Computed values

ordered In₀.₆Al₀.₄As [Cm], (100) in-plane biaxial strain of -1.5%
functional: PBE
unit cell dimension a: 14.06 angstrom
lattice constant b: 4.178 angstrom
c lattice constant: 10.23 angstrom
ρ: 4.857 g/cm³
average distance from each atom to its closest neighbor: 2.538 angstrom
minimum distance from As to its nearest neighbors: 2.456 angstrom

fluorite HfH₂
functional: PET-OMat-S (machine-learned potential)
remark: doubtful: the cell is unstable against strain in DFT
c11: 77.63 GPa
c12: 158.2 GPa
c44: -18.11 GPa

In4As3P [P-43m]
functional: HSE06
computed band gap: 0.39 eV

Cs2CuAsCl6 [Fm-3m]
functional: HSE06
computed band gap: 1.57 eV

C2 Si1 Zr1 [P3m1], (0001) in-plane biaxial strain of -2%
functional: PBEsol
volume: 12.8 A^3/atom

Co1 Mg3 Mn3 O8 [C2/m]
functional: PBE+U
E_f: -2.28 eV atom⁻¹

ZrHf3Si4 [Pm], on the lattice of ZrTi3Si4
functional: PBE
average DOS within approximately ±0.2 eV of the Fermi level: 0.212 states/eV per atom

Ag1 Bi1 O2 [P4mm]
functional: PBE+D3(BJ)
E_f: -0.60 eV atom⁻¹

Hf1 O8 Ti2 Zr1 [Pmm2]
functional: WC
computed direct gap E_g,dir: 2.287 eV

Ru4GeSi3 [R3], +2% biaxial strain in the (0001) plane
functional: PBEsol
perpendicular strain ε_⊥ along the (0001) normal: -1.209 %

ordered Sc₀.₇₅Al₀.₂₅N [Pm3̄m]
functional: PET-OMAD-S (machine-learned potential)
bulk modulus B: 214 GPa

SnGeSb4Se8 [Cm]
functional: PBEsol
volume: 27.0 A^3/atom

Hf1 O6 Sr2 Ti1 [P4mm]
functional: LDA
Voigt–Reuss–Hill shear modulus: 97.23 GPa
Hill-averaged Young's modulus: 245.7 GPa
c11: 330.8 GPa
c12: 133.2 GPa
c13: 97.74 GPa

Bi3 Sb1 Te6 [R3m]
functional: SCAN
remark: doubtful: it includes the strain energy of another functional's geometry
E_f: -0.14 eV atom⁻¹

Ce1 Li2 Se4 Y1 [C2/m]
functional: MACE-MPA-0 (machine-learned potential)
minimum optical phonon frequency ω_min at the Γ point (imaginary modes negative): 64.70 cm^-1

WC-type NbN [P6̄m2]
functional: revTPSS
volume: 11.0 A^3/atom
measured: volume = 10.44 Å³/atom (diffraction)

FePd [R-3m], -3% biaxial strain in the (10-10) plane
functional: r²SCAN
magnetic moment per atom: 1.68 μB/atom
measured: unstrained FePd (alloy, Fm-3m): saturation moment per atom = 1.685 μB (magnetic induction)

tetragonal rutile SnO₂, (110) in-plane biaxial strain of +1.2%
functional: HSE06@PBE
computed band gap: 2.10 eV
measured: SnO2 (P42/mnm): band gap = 3.7 eV (n-type)

ordered AlP₀.₆Sb₀.₄ [R3m]
functional: PBEsol
remark: doubtful: the gap is so narrow that the bands may be crossed or inverted
computed band gap: 0.09 eV

Cr1 Nb1 Se4 [Cmmm]
functional: PBEsol
average DOS within approximately ±0.2 eV of the Fermi level: 0.539 states/eV per atom
spin polarisation of the electronic states near the Fermi level: 30.17 %
maximum atom-resolved spin moment: 2.312 Bohr magnetons

Cd1 P2 [P2₁/c]
functional: r²SCAN
volume: 23.5 A^3/atom
measured: Cd1 P2 (Pna21): volume = 23.07 Å³/atom (diffraction)

O4 Rh1 Sr2 [I4/mmm]
functional: r²SCAN
average DOS within approximately ±0.2 eV of the Fermi level: 0.323 states/eV per atom
spin polarisation of the electronic states near the Fermi level: -87.19 %
maximum atom-resolved spin moment: 0.739 Bohr magnetons

Ga2 S2 Sb2 Se1 Te3, ultrathin sheet
functional: HSEsol
computed band gap: 0.00 eV

Al1 Ga1 In2 Sb4 [P4̄2m]
functional: PBE
remark: without LO-TO splitting
top zone-centre optical mode: 283 cm^-1

SrHfCO [R3m], -0.8% biaxial strain in the (0001) plane
functional: HSE06@PBE
computed direct gap E_g,dir: 1.760 eV

As1 Ga1
functional: LDA
volume: 22.2 A^3/atom
measured: volume = 22.59 Å³/atom (diffraction)

cubic CsGeI₃ [Pm3̄m]
functional: TPSS
E_f: -0.93 eV atom⁻¹

Eu1 O6 Sr1 Ti2 [I4̄2m]
functional: MACE-MPA-0 (machine-learned potential)
volume: 12.2 A^3/atom

wurtzite LaN [P63mc]
functional: LDA
computed direct gap E_g,dir: 1.450 eV

As3 Cr2 Hg4 I3 [Pm], FM state
functional: PBE
computed band gap: 0.00 eV

Pt1 Sb1 Y1 [F4̄3m]
functional: r²SCAN
bulk modulus B: 108 GPa

Au3 Bi3 In2 Sn1 [P3m1], (0001) in-plane biaxial strain of +2%
functional: PET-OMAD-S (machine-learned potential)
volume: 26.3 A^3/atom